First-principles data

LaAg2Si2 (Fmmm, No. 69) by r2SCAN+SOC → volume 19.8 Å³ per atom [measured: LaAg2Si2 (I4/mmm): volume = 19.63 Å³/atom (diffraction)]